Computed values

[hybrid DFT (HSE06)] MgAlSiN3 (P21): lowest zone-center optical phonon frequency (negative if imaginary) = 245.2 1/cm
[DFT (PBEsol)] B2 ScZn: volume per atom = 18 Å3/atom [measured: volume 18.80 Å³/atom (diffraction)]
[hybrid DFT (HSE06)] KBaAs (F-43m), on the lattice of KBaP: calculated E_g (direct) = 1.949 eV
[DFT (r2SCAN)] FrScS2 (P6_3/mmc), on the lattice of FrScSe2: static relative permittivity = 22
[hybrid DFT (HSE06)] La2IrRh (Fm-3m): calculated E_g = 0.0 eV
[EV93] CaPdF6 (Fm-3m) (remark: doubtful): directionally averaged hole effective mass (harmonic mean) = 4.596 m0
[DFT (r2SCAN)] MgLi2SnTe4 (I-4) (remark: without LO-TO splitting): top zone-centre optical mode = 316 1/cm
[DFT (PBEsol)] In7N3Sb4 (R3), at 2 GPa: calculated E_g = 0.0 eV
[SevenNet-l3i5 (machine-learned potential)] Sn2PbSi (P-6m2), on the lattice of Sn2GeSi (remark: without LO-TO splitting): top zone-centre optical mode = 415 1/cm
[hybrid DFT (HSE06)] Hf2CO (P4/nmm), on the lattice of Hf2CN: near-Fermi-level density of states (DOS, window half-width ≈ 0.2 eV) = 0.275 states/eV per atom
[HISS] Cr3Si-type Mo3Sn, -3% biaxial strain in the (001) plane, other dimensions held (remark: without LO-TO splitting): top zone-centre optical mode = 299 1/cm
[DFT (r2SCAN)] Mg2Cu3S4Te (R3m), +3% uniaxial strain along [0001], other dimensions held: near-Fermi-level density of states (DOS, window half-width ≈ 0.2 eV) = 0.643 states/eV per atom, E(ε) − E(0) = 6.320 meV/atom, axial stress under uniaxial loading (tensile positive) = 3.162 GPa
[DFT (LDA)] Cs3La3Te2S4 (P1) (remark: doubtful): electron effective mass = 0.72 m0
[PET-OMAD-S+D3(BJ) (machine-learned potential)] Cd2HgSTe2 (I-4m2): shear modulus (VRH average) = 12.93 GPa, Young's modulus (Voigt–Reuss–Hill average) = 35.80 GPa, elastic stiffness constant C11 = 77.12 GPa, elastic stiffness constant C12 = 32.78 GPa, elastic stiffness constant C13 = 46.45 GPa, elastic stiffness constant C33 = 59.12 GPa
[hybrid DFT (HSE06)] Lu3C2 (P-3m1): near-Fermi-level density of states (DOS, window half-width ≈ 0.2 eV) = 0.283 states/eV per atom
[DFT (r2SCAN)] Ni2As2O7 (C2/m), at 15 GPa (remark: without LO-TO splitting): top zone-centre optical mode = 1114 1/cm
[hybrid DFT (HSE06)] SnSi5C6 (P3m1): calculated E_g (direct) = 3.410 eV
[DFT (r2SCAN)] copper(I) nitride (Pm-3m), -1.5% uniaxial strain along [111]: E(ε) − E(0) = 0.528 meV/atom, axial stress under uniaxial loading (tensile positive) = -0.818 GPa
[r2SCAN+rVV10] ordered In0.25Al0.75As0.25Sb0.75 (R3m): electron effective mass = 0.09 m0
[PBEsol+D3(BJ)] BiIn2SbTe6 (Pm) (remark: doubtful: it includes the strain energy of another functional's geometry): E_form = -0.2 eV atom⁻¹
[DFT (PBEsol)] VWTi2Si4 (Pmm2): bulk modulus B = 174 GPa
[PBEsol+SOC] TiAg3 (P6_3/mmc), +2% biaxial strain in the (0001) plane, other dimensions held: calculated E_g = 0.0 eV
[DFT (PBEsol)] InGa3TlSb5 (R3m): calculated E_g = 0.0 eV
[EV93] NaGaGe (P63/mmc): calculated E_g (direct) = 0.743 eV